DFT results

SevenNet-l3i5 (machine-learned potential) predicts that Hf2N2O [I4/mmm] has a volume of 17.4 Å^3/atom.
DFT (r2SCAN) gives delafossite AgScO2 [R-3m] a D_calc of 5.531 g/cm^3, a mean nearest-neighbour distance of 2.086 Å, a length of lattice vector a of 3.213 Å, a cell length c of 18.62 Å and a mean Sc-site bond distance (CN = 6) of 2.121 Å. In experiments on it, a = 3.211, c = 18.538 Å (3-layer polytype, powder).